Computed values

Q: What does HSE12s give for rhombohedral BaSrF2 [R-3m]?
A: The compression modulus is 36 GPa.

Q: What does SevenNet-0 (machine-learned potential) give for trigonal MgAgCl3 [P-31m] (remark: doubtful: it relaxed to a cell whose proportions differ from the given one's by over 8%)?
A: The formation energy per atom is -1.36 eV atom⁻¹.

Q: What does PET-OMAD-S (machine-learned potential) give for trigonal Mg3Pb3Se5Te [P3m1] (on the lattice of Mg3Cd3Se5Te) (remark: without LO-TO splitting)?
A: The maximum zone-center phonon frequency (no LO-TO splitting) is 328 1/cm.

Q: What does r2SCAN meta-GGA give for NbPd4 [I4/m] (-1.5% biaxial strain in the (001) plane, other dimensions held) (remark: without LO-TO splitting)?
A: The maximum zone-center phonon frequency (no LO-TO splitting) is 212 1/cm.

Task: estimate the r2SCAN meta-GGA result for orthorhombic Ba2SrO3 [Immm] (+1.5% uniaxial strain along [010]) (remark: without LO-TO splitting).
Answer: maximum zone-center phonon frequency (no LO-TO splitting) 335 1/cm

Task: estimate the DFT (PBEsol) result for tetragonal barium peroxide (+0.75% uniaxial strain along [110]) (remark: without LO-TO splitting).
Answer: maximum zone-center phonon frequency (no LO-TO splitting) 920 1/cm
In the lab, unstrained BaO2 (I4/mmm) shows a highest zone-centre phonon of 843 cm⁻¹ (powder, Raman).

Q: What does DFT (PBEsol) give for monoclinic SrLa2F8 [C2/m]?
A: The frequency of the highest optical mode at Γ in the computed cell is 419.7 1/cm.

Q: What does DFT (PBEsol) give for rhombohedral TiSi4C5 [R3m]?
A: The formation energy per atom is -0.19 eV atom⁻¹.